When SiS2 in Pnnm, no. 58 is calculated with HSE06, the average volume per atom is 16.9 Å3/atom. Measurements on SiS2 (I-42d) find a volume of 21.34 Å³/atom (diffraction). When Sc2PBi in P63/mmc, no. 194 (at 2 gigapascals) is calculated with r2SCAN+SOC, the average volume per atom is 22.0 Å3/atom.